{"formula": "As2 La1 Mg2", "sg": "P3̄m1", "case": "(0001) biaxial strain, ε = +1.5%", "xc": "DFT (PBEsol)", "calculated energy band gap [eV]": 0.00}
{"formula": "Al3 Ba2 In1 O8", "sg": "P3", "xc": "MACE-MPA-0 (machine-learned potential)", "remark": "without LO-TO splitting", "maximum zone-center phonon frequency (no LO-TO splitting) [cm^-1]": 926}
{"formula": "Si1 Sn1", "sg": "I4̄", "case": "(001) biaxial strain, ε = +0.8%", "xc": "evGW@r2SCAN", "calculated direct gap Eg,dir [eV]": 1.506}
{"formula": "O8 Pb5 Sr3", "sg": "Cm", "xc": "MACE-MPA-0 (machine-learned potential)", "ΔEf [eV/atom]": -1.81}
{"formula": "In1 Pt2 Si1 Zn4", "sg": "P6̄m2", "xc": "HSE06 hybrid DFT", "remark": "doubtful: it includes the strain energy of another functional's geometry", "ΔEf [eV/atom]": -0.36}
{"formula": "Cu2HfP2", "sg": "P-3m1", "case": "-1.5% biaxial strain in the (0001) plane, other dimensions held", "xc": "PET-OMAD-S (machine-learned potential)", "strain energy Es [meV/atom]": 7.100, "direction-averaged in-plane stress σip (positive for tension) [GPa]": -5.468}
{"formula": "full-Heusler ZrCo₂Ga", "sg": "Fm3̄m", "case": "(001) biaxial strain, ε = -1%", "xc": "PET-OMat-S (machine-learned potential)", "average volume per atom [Å³/atom]": 13.8}
{"formula": "Pd2 Se6 Te1", "sg": "P3̄1m", "xc": "DFT (PBEsol)", "a-axis lattice constant [angstrom]": 6.674, "unit cell dimension c [angstrom]": 4.864, "calculated density [g/cm³]": 7.207, "mean nearest-neighbor separation [angstrom]": 2.580}
{"formula": "Sc3 Zn1", "sg": "Pm3̄m", "xc": "DFT (PBEsol)", "incompressibility [GPa]": 64}
{"formula": "Hg1 Pb3 Te4", "sg": "P4/mmm", "xc": "vdW-DF-cx", "average volume per atom [Å³/atom]": 32.7}
{"formula": "Cu2 La1 Ni1", "sg": "R3m", "xc": "HSE06 hybrid DFT", "remark": "doubtful: it includes the strain energy of another functional's geometry", "ΔEf [eV/atom]": -0.18}
{"formula": "Mo3 S8 Zr1", "sg": "Imm2", "case": "(010) biaxial strain, ε = +2%", "xc": "DFT-LDA", "remark": "doubtful: the average over energy may be far from the value at the Fermi level itself, and can even change the other way", "DOS near EF (about ±0.4 eV) [states/eV per atom]": 0.329}
{"formula": "Ge1 Mn16 Si1", "sg": "C2/m", "xc": "r2SCAN-L", "remark": "doubtful: it includes the strain energy of another functional's geometry", "ΔEf [eV/atom]": 0.08}
{"formula": "Hg1 Li1 Rb1 Te2", "sg": "I4̄m2", "case": "using the CsLiHgTe₂ cell parameters", "xc": "HSE06 hybrid DFT", "calculated energy band gap [eV]": 1.39}
{"formula": "RbPrSe2", "sg": "R-3m", "case": "+2.4% biaxial strain in the (10-10) plane", "xc": "MACE-MPA-0 (machine-learned potential)", "average volume per atom [Å³/atom]": 35.1, "measured": "unstrained RbPrSe2 (R-3m): volume 32.34 Å³/atom (153 K, diffraction)"}
{"formula": "V2PdLi", "sg": "P4/mmm", "xc": "r2SCAN+SOC", "average volume per atom [Å³/atom]": 13.1}